First-principles data

1. Sr2Cu2SbP [P-6m2]: r2SCAN meta-GGA volume 23.5 Å³ per atom
2. ScP5 [P21/m]: r2SCAN meta-GGA volume 18.7 Å³ per atom
3. Mg6Sn2Ge [P-3m1]: r2SCAN meta-GGA volume 24.3 Å³ per atom
4. Mg2NiIn8 [No. 123]: r2SCAN meta-GGA volume 22.8 Å³ per atom
5. Ni13Ga9 [No. 12]: r2SCAN meta-GGA volume 11.9 Å³ per atom [observed: volume 12.32 Å³/atom (diffraction)]
6. Sc4HfRu5 [No. 123]: r2SCAN meta-GGA volume 16.4 Å³ per atom
7. Sc3CBi [Cmcm]: r2SCAN meta-GGA volume 19.8 Å³ per atom
8. Ba2Ti11O24 [No. 1]: r2SCAN meta-GGA volume 12.2 Å³ per atom
9. CaAgSb [No. 194]: r²SCAN+rVV10 volume 25.2 Å³ per atom [observed: CaAgSb (Pnma): volume 24.75 Å³/atom (diffraction)]
10. Y2Cu16Zn [No. 160]: r2SCAN meta-GGA volume 13.5 Å³ per atom
11. FeCo3Sb12 [R-3]: r2SCAN meta-GGA volume 23.4 Å³ per atom
12. Bi3NiMn2O9 [No. 15]: r²SCAN+U volume 11.7 Å³ per atom
13. V4OF11 [P1]: r²SCAN+U volume 12.6 Å³ per atom
14. IrAl4Ge [No. 141]: r2SCAN meta-GGA volume 17.6 Å³ per atom
15. ScZr2Ni9 [No. 123]: r2SCAN meta-GGA volume 12.7 Å³ per atom
16. Ba4InNb3O12 [No. 229]: r2SCAN meta-GGA volume 14.1 Å³ per atom
17. Cm3ReN6 [Cmc21]: r2SCAN meta-GGA volume 15.0 Å³ per atom
18. RbLiOs2O8 [No. 12]: r2SCAN meta-GGA volume 16.9 Å³ per atom
19. NbSnSb [No. 69]: r2SCAN meta-GGA volume 22.1 Å³ per atom
20. YPtSi2 [No. 71]: r2SCAN meta-GGA volume 18.0 Å³ per atom
21. Li5MnO4 [No. 2]: r²SCAN+U volume 8.5 Å³ per atom
22. C4H8ErNO8 [P21]: r²SCAN+rVV10 volume 9.3 Å³ per atom [observed: volume 9.72 Å³/atom (290 K, diffraction)]
23. InS2BrO8 [C2/m]: r2SCAN meta-GGA volume 16.4 Å³ per atom
24. NaCuI2Br6 [No. 2]: r²SCAN+rVV10 volume 31.1 Å³ per atom
25. Pd5Al [P-62m]: r2SCAN meta-GGA volume 14.7 Å³ per atom
26. WTe2 (tungsten telluride) [No. 187]: r²SCAN+rVV10 volume 26.2 Å³ per atom
27. At2Cl [No. 5]: r²SCAN+rVV10 volume 39.8 Å³ per atom
28. Ba6SbSe2I3 [No. 12]: r²SCAN+rVV10 volume 40.5 Å³ per atom
29. Ca2Pt2Cu [No. 71]: r2SCAN meta-GGA volume 20.3 Å³ per atom
30. Nb12Zn3Sn [No. 47]: r2SCAN meta-GGA volume 17.5 Å³ per atom
31. SeS2 (selenium disulfide) [No. 5]: r²SCAN+rVV10 volume 27.0 Å³ per atom
32. RbInBr2 [No. 59]: r²SCAN+rVV10 volume 37.7 Å³ per atom